First-principles data

[PBEsol] cubic perovskite BaSiO3 in Pm-3m (remark: without LO-TO splitting): highest phonon wavenumber at q = 0 (without LO–TO splitting) = 511 cm⁻¹
[MS-PBEl] tetragonal CaCsP in P4/nmm, at 8 GPa: mean atomic volume = 29.0 Å³/atom
[r²SCAN] CdHg2Zn2Se5 in I-4m2: computed Eg (direct) = 0.445 eV
[r²SCAN] rhombohedral AsBiSeZn in R3m: heat of formation = -0.33 eV per atom
[PBEsol] Mg2ZrRh4In in P4/mmm: incompressibility = 160 GPa
[DSH] α-PbO2-type SnO2 in Pbcn, +3.6% shear strain between [010] and [100]: computed bandgap = 4.30 eV; vs measured: SnO2 (Pbcn): band gap 3.74 eV (film, optical transmission)
[HSE06] monoclinic AlAs2Ga in P2/m: computed Eg (direct) = 0.773 eV
[PET-MAD-S 1.6+D3(BJ) (machine-learned potential)] rhombohedral BBe2F2FrO3 in R32: Voigt–Reuss–Hill shear modulus = 35.51 GPa, polycrystalline Young's modulus (Hill) = 90.38 GPa, elastic stiffness c11 = 192.7 GPa, elastic stiffness c12 = 60.03 GPa, elastic stiffness c13 = 34.52 GPa, elastic stiffness c33 = 59.92 GPa
[HISS] tetragonal GeS2 in I-42d, +1.2% biaxial strain in the (110) plane: computed bandgap = 4.35 eV; vs measured: unstrained GeS2 (amorphous, glass): optical gap 3.2 eV (approximate)
[PET-OMAD-S (machine-learned potential)] tetragonal MgTe2Zn in P-4m2, 4 + 4 superlattice: average κL at 300 K = 7.290 W m-1 K-1, κL perpendicular to c at 300 K = 7.970 W m-1 K-1, c-axis κ_lat at 300 K = 5.929 W m-1 K-1, isotropic average of the lattice thermal conductivity tensor at 300 K in the absence of isotopic disorder = 7.514 W m-1 K-1
[r2SCAN+D3(BJ)] Al2Ge in P63/mmc: mean atomic volume = 21.9 Å³/atom
[r²SCAN] L21 AlIr2Mn: mass density = 14.16 g/cm³, mean nearest-neighbour (NN) spacing = 2.609 Å, lattice parameter a = 6.025 Å, average distance from the Ir site to its 8 nearest neighbors = 2.609 Å; vs measured: a = 6.025 Å (L21, 298 K)
[PBEsol] monoclinic O2Si in P21, at 16 GPa: computed Eg (direct) = 5.956 eV; vs measured: O2Si (P42/mnm) at ambient pressure: optical gap 8.75 eV (single crystal, 290 K, optical absorption threshold)
[r²SCAN] trigonal AlAsGa2N2 in P3m1, on the lattice of Ga2AlN2P: mean nearest-neighbour (NN) spacing = 2.004 Å, average distance from the As site to its 4 nearest neighbors = 2.301 Å
[PBEsol] rhombohedral C2HfTa in R3m: room-temperature resistivity = 46.1 μΩ cm
[PET-MAD-S 1.6 (machine-learned potential)] Ca2ZnF6 in P-3m1: incompressibility = 100 GPa